Calculated properties

* rhombohedral CoNi<sub>4</sub>Si<sub>10</sub> (R-3m): DFT (LDA) cell volume per atom 12.7 Å³ per atom
* rhombohedral AuScSTe (R3m): PBE+D3(BJ) cell volume per atom 26.0 Å³ per atom
* monoclinic MgZn<sub>3</sub>O<sub>4</sub> (Cm), +2% [001] uniaxial strain: rigid-ion Morse (force field) cell volume per atom 11.8 Å³ per atom
* trigonal CdZnO<sub>2</sub> (P3m1), -0.75% equibiaxial strain in (0001): DFT (PBE) cell volume per atom 14.4 Å³ per atom
* 19H-carborundum, -1.2% equibiaxial strain in (0001): CHGNet 0.3.0+D3(BJ) (machine-learned potential) cell volume per atom 10.1 Å³ per atom; vs lab value: unstrained SiC (P3m1): volume 10.34 Å³/atom (diffraction)
* hP12-tungsten diboride: DFT (LDA) cell volume per atom 8.9 Å³ per atom; vs lab value: volume 8.91 Å³/atom (diffraction)
* hexagonal tungsten mononitride (P6<sub>3</sub>mc): DFT (LDA) cell volume per atom 11.3 Å³ per atom; vs lab value: WN (P-6m2): volume 10.23 Å³/atom (diffraction)
* rhombohedral Au<sub>5</sub>Sn (R32): DFT (PBEsol) (remark: doubtful: the k-mesh, or the interpolation on it, may be too coarse) cell volume per atom 18.1 Å³ per atom; vs lab value: volume 17.88 Å³/atom (diffraction)
* tetragonal TiTaCo<sub>6</sub> (P4/mmm), +1.5% equibiaxial strain in (100): MACE-MPA-0 (machine-learned potential) cell volume per atom 12.1 Å³ per atom
* tetragonal Mg<sub>2</sub>SnTiO<sub>6</sub> (P4/mmm): MACE-MPA-0 (machine-learned potential) cell volume per atom 12.2 Å³ per atom
* monoclinic PtNiRu<sub>2</sub> (C2/m): DFT (PBEsol) cell volume per atom 13.1 Å³ per atom
* trigonal zinc silicon nitride (P3m1), P = 1.5 GPa: DFT (PBE) cell volume per atom 10.7 Å³ per atom
* hexagonal AlCu (P-6m2), +1.6% equibiaxial strain in (0001): EAM (force field) (remark: doubtful: it relaxed to a cell whose proportions differ from the given one's by over 8%) cell volume per atom 14.5 Å³ per atom; vs lab value: unstrained AlCu (C2/m): volume 14.03 Å³/atom (diffraction)
* orthorhombic TiNbSi<sub>2</sub> (Immm): PET-OMat-S (machine-learned potential) cell volume per atom 15.4 Å³ per atom
* hexagonal Mg<sub>3</sub>Au (P6<sub>3</sub>/mmc), +1.6% equibiaxial strain in (0001): SevenNet-l3i5 (machine-learned potential) cell volume per atom 20.9 Å³ per atom; vs lab value: unstrained Mg3Au (P63/mmc): volume 19.72 Å³/atom (diffraction)
* monoclinic TiSiGe (C2/m), +1.2% equibiaxial strain in (001): DFT (PBEsol) cell volume per atom 15.1 Å³ per atom